DFT results

Task: estimate the PBE+D3(BJ) result for monoclinic VWS4 (space group C2/m, No. 12).
Answer: length of lattice vector a 24.21 angstrom, lattice parameter b 3.150 angstrom, c-axis length 5.459 angstrom, ρ_calc 5.944 g/cc, average nearest-neighbor distance 2.359 angstrom and conventional unit cell angle β 103.0 °

Q: What does PBE+D3(BJ) give for orthorhombic GaSBr (space group Pmmn, No. 59)?
A: The length of lattice vector a is 3.542 angstrom, the lattice parameter b is 5.052 angstrom, the c-axis length is 7.667 angstrom, the ρ_calc is 4.398 g/cc, the average nearest-neighbor distance is 2.455 angstrom and the average spacing between adjacent layers is 7.667 angstrom.

Q: What does GGA-PBEsol give for rhombohedral Sn3Ge4Si3 (space group R3m, No. 160)?
A: The length of lattice vector a is 4.152 angstrom and the c-axis length is 50.84 angstrom.

Task: estimate the GGA-PBEsol result for triclinic Sc2Y2Si2O9F (space group P1, No. 1) (intermediate pair).
Answer: length of lattice vector a 6.590 angstrom, lattice parameter b 7.827 angstrom, c-axis length 9.525 angstrom and shortest F–F distance 3.027 angstrom

Task: estimate the GGA-PBEsol result for In substituting for Ga in CuAu-ordered GaAlAs2 (space group P-4m2) (1 in 8).
Answer: length of lattice vector a 4.031 angstrom, c-axis length 5.691 angstrom, average distance from the impurity site to the 4 nearest atoms 2.604 angstrom and change in average atomic volume 1.357 %

Task: estimate the r2SCAN+D3(BJ) result for monoclinic ReMo2S3Se3 (space group Cm, No. 8).
Answer: length of lattice vector a 16.82 angstrom, lattice parameter b 3.292 angstrom, c-axis length 6.546 angstrom, ρ_calc 6.794 g/cc, average nearest-neighbor distance 2.427 angstrom and conventional unit cell angle β 106.5 °

In the lab, CuCl (F-43m) shows a = 5.406 Å (γ, cubic, 298 K).
Q: What does GGA-PBE give for zinc-blende CuCl (space group F-43m)?
A: The length of lattice vector a is 5.425 angstrom.

Q: What does GGA-PBEsol give for Bi substituting for Ca (next to 2 Se and 4 Te) in Ca4Te3Se (space group Pm-3m) (25% Bi)?
A: The length of lattice vector a is 6.256 angstrom, the average distance from the impurity site to the 6 nearest atoms is 3.128 angstrom and the change in average atomic volume is 2.501 %.

Q: What does GGA-PBEsol give for Se-site As in trigonal HgCdSSe (space group P3m1, No. 156) (on 1 of 9 sublattice sites)?
A: The length of lattice vector a is 4.215 angstrom, the c-axis length is 6.964 angstrom, the average distance from the impurity site to the 4 nearest atoms is 2.563 angstrom and the change in average atomic volume is -0.232 %.

Task: estimate the rev-vdW-DF2 result for vanadium-site Nb in trigonal VHfS4 (space group P-3m1, No. 164) (on 1 of 4 sublattice sites).
Answer: length of lattice vector a 3.473 angstrom, c-axis length 11.45 angstrom, average distance from the impurity site to the 6 nearest atoms 2.476 angstrom and change in average atomic volume 1.901 %

Q: What does GGA-PBEsol give for Zr-site Hf (site 1 of 2) in rhombohedral NbZr3C4 (space group R-3m, No. 166) (on 1 of 12 sublattice sites)?
A: The length of lattice vector a is 3.253 angstrom, the c-axis length is 31.92 angstrom, the average distance from the impurity site to the 6 nearest atoms is 2.308 angstrom and the change in average atomic volume is -0.176 %.

Task: estimate the GGA-PBEsol result for Al-site Pb (site 1 of 4) in triclinic Al4BAs4Sb (space group P1, No. 1) (on 1 of 12 sublattice sites).
Answer: length of lattice vector a 3.951 angstrom, lattice parameter b 5.651 angstrom, c-axis length 10.63 angstrom, average distance from the impurity site to the 4 nearest atoms 2.784 angstrom and change in average atomic volume 1.946 %

Q: What does r²SCAN give for Cl substituting for O (next to 3 Mg and 1 Zn) in MgZnO2 (space group P3m1) (1 in 18)?
A: The length of lattice vector a is 3.307 angstrom, the c-axis length is 5.210 angstrom, the average distance from the impurity site to the 4 nearest atoms is 2.395 angstrom and the change in average atomic volume is 4.438 %.

In experiments on TiTl2F6 (P-3m1), a = 5.961, c = 4.856 Å (powder X-ray diffraction).
Q: What does GGA-PBEsol give for trigonal TiTl2F6 (space group P-3m1, No. 164)?
A: The length of lattice vector a is 5.881 angstrom, the c-axis length is 4.786 angstrom, the ρ_calc is 6.610 g/cc, the average nearest-neighbor distance is 2.104 angstrom and the mean nearest-neighbour (NN) distance of thallium for a coordination number of 12 is 2.999 angstrom.

Task: estimate the GGA-PBEsol result for monoclinic SnGe2SiO8 (space group P2, No. 3).
Answer: length of lattice vector a 4.372 angstrom, lattice parameter b 5.377 angstrom and c-axis length 4.851 angstrom

Task: estimate the r²SCAN result for C-site B (site 2 of 2) in trigonal Si2CGe (space group P3m1, No. 156) (12.5% B doping).
Answer: length of lattice vector a 3.467 angstrom, c-axis length 11.79 angstrom, average distance from the impurity site to the 4 nearest atoms 2.055 angstrom and change in average atomic volume 0.571 %

Q: What does GGA-PBEsol give for Nb substituting for Hf in Sr2HfTiO6 (space group I4/m) (1 in 4)?
A: The length of lattice vector a is 5.593 angstrom, the c-axis length is 8.026 angstrom, the average distance from the impurity site to the 6 nearest atoms is 1.997 angstrom and the change in average atomic volume is -0.450 %.

Task: estimate the GGA-PBEsol result for Se-site P (3-fold site) in triclinic Bi2Sb2Se3Te3 (space group P-1, No. 2) (on 1 of 9 sublattice sites).
Answer: length of lattice vector a 4.149 angstrom, lattice parameter b 7.226 angstrom, c-axis length 10.23 angstrom, average distance from the impurity site to the 3 nearest atoms 2.685 angstrom and change in average atomic volume -1.055 %

Q: What does r²SCAN give for Si-site Ge (next to 2 Hf, 6 Si, 1 Ti and 3 W) in orthorhombic HfW2TiSi4 (space group Pmm2, No. 25) (25% Ge doping) (remark: doubtful: the cells may differ in a second way, such as a distortion that only some of them made, so their differences needn't come from the stated change)?
A: The length of lattice vector a is 3.047 angstrom, the lattice parameter b is 7.858 angstrom, the c-axis length is 5.274 angstrom, the average distance from the impurity site to the 12 nearest atoms is 2.872 angstrom and the change in average atomic volume is 1.617 %.

Q: What does GGA-PBEsol give for B substituting for C in a sheet of C (1 in 32)?
A: The length of lattice vector a is 2.473 angstrom, the thickness excluding van der Waals radii is 0.000 angstrom, the average distance from the impurity site to the 3 nearest atoms is 1.492 angstrom and the change in the in-plane area per atom is 1.028 %.

In experiments on GeTe (Fm-3m), a = 6.01 Å (rocksalt) and the density is 6.14 g/cm³ (halite).
Task: estimate the GGA-PBEsol result for cubic GeTe.
Answer: length of lattice vector a 5.893 angstrom, ρ_calc 6.500 g/cc, average nearest-neighbor distance 2.946 angstrom and min. internuclear distance 2.946 angstrom

Task: estimate the GGA-PBE result for trigonal TlCsI2 (space group P-3m1, No. 164).
Answer: length of lattice vector a 5.176 angstrom, c-axis length 9.007 angstrom, ρ_calc 4.696 g/cc, average nearest-neighbor distance 3.681 angstrom and min. internuclear distance 3.616 angstrom

Task: estimate the rev-vdW-DF2 result for Te-site Sb in trigonal MoTaSe3Te (space group P3m1, No. 156) (on 1 of 4 sublattice sites).
Answer: length of lattice vector a 3.380 angstrom, c-axis length 13.45 angstrom, average distance from the impurity site to the 3 nearest atoms 2.953 angstrom and change in average atomic volume -1.346 %

Task: estimate the GGA-PBEsol result for N-site S (site 6 of 8) in monoclinic SiGe5N8 (space group Cc, No. 9) (on 1 of 16 sublattice sites).
Answer: length of lattice vector a 8.262 angstrom, lattice parameter b 14.20 angstrom, c-axis length 5.968 angstrom, average distance from the impurity site to the 3 nearest atoms 2.294 angstrom and change in average atomic volume 3.418 %

Task: estimate the r2SCAN+D3(BJ) result for O-site P (6-fold site) in trigonal Mg2H2O3 (space group P-3m1, No. 164) (on 1 of 12 sublattice sites).
Answer: length of lattice vector a 3.134 angstrom, c-axis length 7.526 angstrom, average distance from the impurity site to the 6 nearest atoms 2.359 angstrom and change in average atomic volume 11.31 %

Task: estimate the GGA-PBEsol result for trigonal TiVNb2N4 (space group P-3m1, No. 164).
Answer: length of lattice vector a 2.889 angstrom and c-axis length 10.94 angstrom

Task: estimate the GGA-PBE result for Ru-site Ir in tetragonal Al2AgNiRu (space group I4mm, No. 107) (on 1 of 5 sublattice sites).
Answer: length of lattice vector a 3.152 angstrom, c-axis length 14.42 angstrom, average distance from the impurity site to the 9 nearest atoms 2.696 angstrom and change in average atomic volume 0.206 %

Task: estimate the GGA-PBEsol result for monoclinic AlGaAsSb (space group Pm, No. 6).
Answer: length of lattice vector a 7.228 angstrom, lattice parameter b 4.184 angstrom, c-axis length 13.85 angstrom and conventional unit cell angle β 100.2 °

Q: What does GGA-PBEsol give for Ta-site Nb in orthorhombic Al2TaTi (space group Pmmm, No. 47) (on 1 of 8 sublattice sites)?
A: The length of lattice vector a is 2.813 angstrom, the lattice parameter b is 4.068 angstrom, the c-axis length is 5.605 angstrom, the average distance from the impurity site to the 12 nearest atoms is 2.838 angstrom and the change in average atomic volume is 0.008 %.

Q: What does PBE+D3(BJ) give for Mo-site Bi (next to 6 S) in hexagonal MoSSe (space group P-6m2, No. 187) (on 1 of 8 sublattice sites)?
A: The length of lattice vector a is 3.324 angstrom, the c-axis length is 12.17 angstrom, the average distance from the impurity site to the 6 nearest atoms is 2.643 angstrom and the change in average atomic volume is 5.257 %.

Q: What does GGA-PBEsol give for Zn substituting for Ga in NaGaSi2O6 (space group C2/c) (1 in 4)?
A: The length of lattice vector a is 9.653 angstrom, the lattice parameter b is 8.750 angstrom, the c-axis length is 5.297 angstrom, the average distance from the impurity site to the 6 nearest atoms is 2.065 angstrom and the change in average atomic volume is 0.950 %.

Task: estimate the rev-vdW-DF2 result for Te-site Bi (site 2 of 2) in rhombohedral SnSb2Se2Te2 (space group R3m, No. 160) (on 1 of 8 sublattice sites).
Answer: length of lattice vector a 4.211 angstrom, c-axis length 40.82 angstrom, average distance from the impurity site to the 3 nearest atoms 3.014 angstrom and change in average atomic volume -0.516 %